Calculated properties

When neutral interstitial selenium (Se_i) in zirconium tin selenide ZrSn2Se6 (P-3m1, trigonal) (36-atom cell) is calculated with r²SCAN+rVV10, the calculated gap between the highest occupied and lowest unoccupied levels is 0.108 eV. We ran GGA-PBEsol on the calcium iridium silicide Ca2IrSi (R3m, rhombohedral) and found that its density of states within about 0.4 eV of the Fermi energy is 0.733 states/eV per atom. We ran SevenNet-l3i5 (machine-learned potential) on AgGaO2 (I-42d) and found that its bulk modulus B is 104 GPa. In the lab, AgGaO2 (3-layer polytype, R-3m) shows a bulk modulus of 169 GPa (powder, synchrotron XRD to 9.7 GPa). We ran r²SCAN on a sheet of UO2F2 and found that its ionization energy is 9.22 eV.